First-principles data

LaNi2Al3 in P6/mmm, neutral Al-on-Ni antisite, 54-atom cell, from the pure elements; LDA (remark: doubtful: it includes the strain energy of another functional's geometry); defect formation energy: 0.3 eV
ordered Hg0.2Zn0.8S0.8Se0.2(100) slab in Imm2, 7.8-Å-thick slab; r2SCAN; valence band maximum below the vacuum level: 5.9 eV
ordered Hf0.75Zr0.25S0.5Se1.5 in Pm; r2SCAN+D3(BJ); formation enthalpy: -1.6 eV per atom
InAgMgSe3(010) slab in Cm, 4.2-Å-thick slab; LAK; computed bandgap: 2.2 eV
VTi3N2 in Imma; vdW-DF-cx (remark: doubtful: it includes the strain energy of another functional's geometry); formation enthalpy: -1.5 eV per atom
CaSnO3 in Pnma, (100) surface, 5.7 Å film; HSE06; valence band maximum below the vacuum level: 6.6 eV [experimental value: CaSnO3 (Pnma): ionisation energy 8.207 eV (film, 17 nm, in situ UPS)]
perovskite SnCdO3, germanium substitutional on tin, site fraction 1/8; mBEEF; computed largest gap near E_F: 1.562 eV; computed HOMO-LUMO energy gap ΔE_HL: 1.562 eV [experimental value: undoped SnCdO3 (Pnma): band gap 3.0 eV (powder)]
Ni12Mn3Ta in P4/mmm; AM05; mean density of states in a window of roughly ±0.4 eV centred on E_F: 0.950 states/eV per atom; spin polarisation near the Fermi level: 22.59 %; maximum atom-resolved spin moment: 3.245 Bohr magnetons
AgCuF3 in Pnma, (001) surface, 11.0 Å film; PBEsol (remark: doubtful); maximum atom-resolved spin moment: 0.553 Bohr magnetons
Ag2Ca3F8(100) slab in P2/m, 20.0-Å-thick slab; HSE06; EA: 3.0 eV
Sc2SiSe in Cmcm, (110) surface, 7.6 Å film; r2SCAN+SOC; electron work function: 2.7 eV
CdSnGe2O6 in C2/c, (001) surface, 10.5 Å film; HSE06; computed E_g^dir: 2.698 eV
ZnLiPO4(100) slab in I-4, 11.8-Å-thick slab; vdW-DF3-opt1; EA: 4.0 eV
HfTi3P2 in I4mm, (100) surface, 7.2 Å film; SevenNet-0 (machine-learned potential); surface energy per unit area: 1.7 J/m2
GaB4As5 in Imm2; PET-OMat-S (machine-learned potential); cell volume per atom: 16 Å^3/atom
AgNCO in R-3, Ga substituting for Ag, 1 in 6; r2SCAN (remark: doubtful: the cell isn't fully relaxed); substitution energy: 0.4 eV
Al5TaTi4 in P4/mmm, gallium substitutional on aluminum (site 2 of 3), site fraction 1/20; PBEsol; mean density of states in a window of roughly ±0.4 eV centred on E_F: 0.801 states/eV per atom
BiMoF6(10-10) slab in R-3, 4.9-Å-thick slab; r2SCAN; maximum atom-resolved spin moment: 1.945 Bohr magnetons
Pd2SrSb(010) slab in Pnma, 10.6-Å-thick slab; r2SCAN+SOC; electron work function: 3.6 eV
ordered In0.75Al0.25As in Pm, neutral arsenic vacancy defect (site 2 of 8), 32-atom supercell, referenced to the pure elements; LDA (remark: doubtful: it includes the strain energy of another functional's geometry); defect formation energy: 2.2 eV
Cr in Im-3m, palladium on a lattice site, site fraction 1/32; PBEsol (remark: doubtful); mean density of states in a window of roughly ±0.4 eV centred on E_F: 0.768 states/eV per atom; spin polarisation near the Fermi level: 4.45 %; total magnetic moment per cell: 1.481 Bohr magnetons; maximum atom-resolved spin moment: 0.526 Bohr magnetons
Cu10Sn3 in P63/m, Au substituting for Cu (site 2 of 4), 1 in 20; LDA; mean density of states in a window of roughly ±0.4 eV centred on E_F: 0.233 states/eV per atom
Mn8Al7As in Fd-3m, far pair; PET-OMat-S (machine-learned potential); pair association energy (negative favors association): 0.042 eV
Sc2N in I41/amd, (001) surface, 11.8 Å film; r2SCAN+rVV10; mean density of states in a window of roughly ±0.2 eV centred on E_F: 0.964 states/eV per atom